Computed values

With GGA-PBE, we obtain for Sr2TiNbO6 (I4/m, #87) a density of states N(E) averaged over approximately EF ± 0.2 eV of 0.226 states/eV per atom. With DFT-LDA, we obtain for rutile VO2 (P42/mnm) a density of states N(E) averaged over approximately EF ± 0.2 eV of 0.600 states/eV per atom, a spin polarization near EF of 56.37 % and a largest single-site spin moment (m_max) of 0.852 μB. With rSCAN, we obtain for MgScCH (P4/mmm, #123) a density of states N(E) averaged over approximately EF ± 0.2 eV of 0.123 states/eV per atom. With GGA-PBE, we obtain for rhombohedral Sb (R-3m, #166) ((0001) biaxial strain, ε = -2%) (remark: doubtful) a density of states N(E) averaged over approximately EF ± 0.2 eV of 0.166 states/eV per atom. With vdW-DF2, we obtain for BaAlSi (P-6m2, #187) a density of states N(E) averaged over approximately EF ± 0.2 eV of 0.537 states/eV per atom and a ⟨vF⟩ of 4.510 10⁵ m/s. Calculations on Sc6GaC2Bi (P4/mmm, #123) (uniaxially strained by +3% along [001]) with GGA-PBE yield a density of states N(E) averaged over approximately EF ± 0.2 eV of 0.526 states/eV per atom. Calculations on Heusler FeCo2In (Fm-3m, #225) (under an applied pressure of 3 GPa) with GGA-PBEsol (remark: doubtful) yield a density of states N(E) averaged over approximately EF ± 0.2 eV of 0.319 states/eV per atom and a spin polarization near EF of 29.75 %. With GGA-PBEsol, we obtain for L12 PdCu3 (Pm-3m) (-1% biaxial strain in the (111) plane) a density of states N(E) averaged over approximately EF ± 0.2 eV of 0.377 states/eV per atom, a ⟨vF⟩ of 6.313 10⁵ m/s, a strain energy Es of 2.623 meV/atom and an average in-plane stress (σxx + σyy)/2 (tensile > 0) of -3.352 GPa. Calculations on CsCl-type FeRh with AM05 yield a density of states N(E) averaged over approximately EF ± 0.2 eV of 0.970 states/eV per atom, a ⟨vF⟩ of 3.107 10⁵ m/s, a spin polarization near EF of -75.50 % and a largest single-site spin moment (m_max) of 3.162 μB. Measurements on it find an ordered moment of 3 μB (CsCl structure, for Fe, neutron scattering). With AM05, we obtain for TaNbMo2P4 (P3m1, #156) (shear strain of +5.4% between the [1-100] and [0001] directions) a density of states N(E) averaged over approximately EF ± 0.2 eV of 0.433 states/eV per atom, a strain energy Es of 26.81 meV/atom and a shearing stress of 10.73 GPa. Calculations on a sheet of ReMoSe4 with DFT-LDA yield a density of states N(E) averaged over approximately EF ± 0.2 eV of 0.429 states/eV per atom. Calculations on Ta2Nb2C2TeS (Pmm2, #25) (uniaxially strained by +3% along [010]) with SCAN yield a density of states N(E) averaged over approximately EF ± 0.2 eV of 0.252 states/eV per atom.